Calculated properties

- D1a Ni4Mo(101) slab, 11.9 Å thick film: r²SCAN calculated band gap 0.0 eV [experiment: bulk Ni4Mo (I4/m): band gap = 0 eV (metallic, no gap)]